compound  space group  expt.  method  remark  highest optical phonon frequency at Γ [1/cm]
Sr2Bi2ZnTi3O12  Cm  -  DFT-r2SCAN  without LO-TO splitting  787
BaZrSb2O6  P-3m1  -  r²SCANh  without LO-TO splitting  881
CsLiSi2Te3  R3c  -  DFT-r2SCAN  without LO-TO splitting  319
Na2TlCl5  Cmcm  -  HSEsol  without LO-TO splitting  296
NaLuO2  R-3m  -  DFT-HSE06  without LO-TO splitting  510
Cs11BaYZr5As12  P1  -  DFT-r2SCAN  without LO-TO splitting  282
W3Si2O13  P-1  -  r²SCAN+U  without LO-TO splitting  1220
La2MgO4  Cmce  -  DFT-r2SCAN  without LO-TO splitting  674
nickel(II) niobate (NiNb2O6)  P42/mnm  NiNb2O6 (columbite, orthorhombic, Pbcn): highest zone-centre phonon = 882 cm⁻¹ (powder, 300 K, micro-Raman)  r²SCAN+U  without LO-TO splitting  857
potassium lutetium double molybdate (KLuMo2O8)  Pbcn  -  DFT-r2SCAN  without LO-TO splitting  972
Ba8Hf3Zr5O24  R-3m  -  DFT-r2SCAN  without LO-TO splitting  806
Rb4Hf4Ge3O16  P-4  -  r²SCANh  without LO-TO splitting  869
nickel tantalate (NiTa2O6)  P321  -  r²SCAN+U  without LO-TO splitting  887
LiNbMoO6  Pbcn  -  r²SCANh  without LO-TO splitting  996
Zn4TiMo6N12  P312  -  r²SCANh  without LO-TO splitting  766
ZnAl3GeN5  P21  -  DFT-r2SCAN  without LO-TO splitting  866
niobium oxide trifluoride (NbOF3)  Cc  -  DFT-r2SCAN  without LO-TO splitting  889
vanadium dioxide fluoride (VO2F)  Cc  -  DFT-r2SCAN  without LO-TO splitting  1048
calcium metatantalate (CaTa2O6)  P-31m  -  r²SCANh  without LO-TO splitting  774
Ba7SrCaSi12O15(CN2)6N8  P1  -  PBE0  without LO-TO splitting  2328
cobalt(II) tantalate (CoTa2O6)  P42/mnm  -  r²SCAN+U  without LO-TO splitting  888
BeGaAsTe  R3m  -  r²SCAN+rVV10  without LO-TO splitting  534
LiGaB2O5  Ima2  -  DFT-r2SCAN  without LO-TO splitting  1363
Ti2PoO6  Pnma  -  r²SCANh  without LO-TO splitting  869